Computed values

ordered Zr<sub>0.5</sub>Ti<sub>0.5</sub>Si<sub>2</sub> (Amm2, no. 38), (010) face, 9.0 Å film
functional: DFT (PBEsol)
DOS within ~0.2 eV of E<sub>F</sub>: 0.497 states/eV per atom

NaBaPbReO<sub>6</sub> (F-43m, no. 216)
functional: DFT (PBEsol)
effective mass of electrons: 0.83 m0

ordered Cd<sub>0.25</sub>Hg<sub>0.25</sub>Mg<sub>0.375</sub>Zn<sub>0.125</sub>Se (Cm, no. 8)
functional: PET-MAD-S 1.6 (machine-learned potential)
cell volume per atom: 27.3 Å³ per atom

rhombohedral elemental antimony, neutral N interstitial, 32-atom cell
functional: vdW-DF-C09
DOS within ~0.4 eV of E<sub>F</sub>: 0.315 states/eV per atom

VMo<sub>3</sub>Te<sub>8</sub> (Pm, no. 6)
functional: DFT (r2SCAN)
DOS within ~0.4 eV of E<sub>F</sub>: 0.357 states/eV per atom

C40 tungsten silicide, (0001) face, 4.4 Å film
functional: PET-OMat-S (machine-learned potential)
specific surface energy: 1.91 J/m²

Al<sub>2</sub>B<sub>4</sub>N<sub>3</sub>P<sub>3</sub> (Cm, no. 8)
functional: DFT (PBEsol)
cell volume per atom: 12.9 Å³ per atom

ordered GaTe<sub>0.5</sub>Se<sub>0.5</sub> (P-3m1, no. 164)
functional: HSE06@PBE
theoretical electronic band gap: 1.00 eV
experiment: GaTe0.5Se0.5 (alloy, monoclinic, C2/m): band gap 1.8 eV (nanostructure, photoluminescence)

MnCoAlSi (F-43m, no. 216), Bi replacing Si, 1 in 8
functional: DFT (PBEsol)
remark: doubtful
DOS within ~0.4 eV of E<sub>F</sub>: 0.629 states/eV per atom

BaSeS<sub>3</sub> (P2<sub>1</sub>/m, no. 11)
functional: DFT (PBEsol)
softest optical mode frequency at q = 0 (negative if unstable): 10.13 cm-1

LiZnPTe<sub>3</sub>Se (P1, no. 1)
functional: DFT (r2SCAN)
remark: doubtful: it includes the strain energy of another functional's geometry
formation energy per atom: -0.37 eV/atom

CuAl<sub>3</sub> (C2/m, no. 12)
functional: DFT (PBEsol)
DOS within ~0.4 eV of E<sub>F</sub>: 0.337 states/eV per atom

silicon(IV) oxide (I-4, no. 82), (110) face, 6.2 Å film
functional: DFT (PBE)
electron affinity χ: 4.35 eV
experiment: SiO2 (phase not stated): electron affinity 0.9 eV

ordered HfSi<sub>0.5</sub>Ge<sub>1.5</sub>N<sub>4</sub> (Cm, no. 8)
functional: DFT (PBEsol)
effective mass of electrons: 0.19 m0

CoAuSi4 (R-3m), (11-20) surface, 5.9 Å film
functional: DFT (LDA)
work function: 5.05 eV

Pt2Mo-type VNi2 (Immm), (100) surface, 5.1 Å film
functional: DFT (PBE)
work function: 4.39 eV

CuSnO<sub>2</sub> (P4mm, no. 99), atomically thin sheet, 1 layer
functional: r²SCAN+D3(BJ)
formation energy per atom: -0.86 eV/atom

HfPtGe<sub>2</sub> (Pmn2<sub>1</sub>, no. 31), (100) face, 3.8 Å film
functional: DFT (PBEsol)
mean nearest-neighbour distance: 2.530 Å
film thickness (nucleus to nucleus): 2.237 Å
shortest interatomic distance d<sub>min</sub>: 2.464 Å

Sc<sub>2</sub>S<sub>2</sub>Se (I-4m2, no. 119), (100) face, 11.3 Å film
functional: DFT (PBEsol)
specific surface energy: 0.49 J/m²

ZrGeO4 (Cmmm), (010) surface, 10.1 Å film
functional: DFT (r2SCAN)
specific surface energy: 1.39 J/m²

RuPtO<sub>4</sub> (Cmmm, no. 65)
functional: DFT (PBEsol)
DOS within ~0.4 eV of E<sub>F</sub>: 0.546 states/eV per atom

HfZrNbN<sub>3</sub> (P3m1, no. 156), (11-20) face, 7.9 Å film
functional: DFT (r2SCAN)
work function: 3.24 eV

Si2CGe (P-4m2), (100) surface, 12.2 Å film
functional: DFT (r2SCAN)
DOS within ~0.2 eV of E<sub>F</sub>: 0.125 states/eV per atom

TaW2N3 (P-6m2), neutral N vacancy (next to 3 Ta and 3 W), 24-atom cell
functional: DFT (PBE)
mean outward displacement of first-shell atoms from the defect site: -0.019 Å
maximum host-atom displacement Δr<sub>max</sub>: 0.068 Å